First-principles data

| Compound | Space group | Method | Computed VBM–CBM gap [eV] | lab value |
|---|---|---|---|---|
| trigonal Ba2ZnAlGe2 | P3m1, #156 | DFT (PBEsol) | 0.0 | - |
| tetragonal ZnSb2 | P42/ncm, #138 | r2SCAN+rVV10 | 0.0 | - |
| RbSnCl2F | Cmcm | HSE06 hybrid DFT | 4.4 | - |
| rhombohedral CsYO2 | R-3m, #166 | HSE06 hybrid DFT | 4.0 | - |
| tetragonal LaThN2Br | I4mm, #107 | r2SCAN+rVV10 | 1.8 | - |
| trigonal Rb2ZrAs2 | P-3m1, #164 | HSE06 hybrid DFT | 0.0 | - |
| monoclinic Ca2(CN2)F2 | P21/m, #11 | HSE06 hybrid DFT | 5.1 | - |
| monoclinic LiSbSe2 | Cm, #8 | HSE06 hybrid DFT | 0.4 | - |
| orthorhombic Rb4MgMoN4 | I222, #23 | HSE06 hybrid DFT | 2.8 | - |
| AgBiS2 | R-3m | HSE06 hybrid DFT | 1.1 | AgBiS2 (alloy, Fm-3m): band gap 0.98 eV (295 K, UV-Vis-NIR absorption) |
| hexagonal SrZn5 | P6/mmm, #191 | r2SCAN+rVV10 | 0.0 | - |
| orthorhombic BaMgSi | Pnma, #62 | HSE06 hybrid DFT | 0.4 | - |
| hexagonal GeI2 (germanium diiodide) | P63/mmc, #194 | HSE06 hybrid DFT | 2.1 | GeI2 (P-3m1): band gap 2.59 eV (optical measurement) |
| monoclinic KSbBr2Cl2 | P2/c, #13 | HSE06 hybrid DFT | 3.6 | - |
| PbTiO3 | Amm2 | HSE06 hybrid DFT | 3.3 | - |
| orthorhombic SiH2 | Pnma, #62 | evGW0 | 4.8 | - |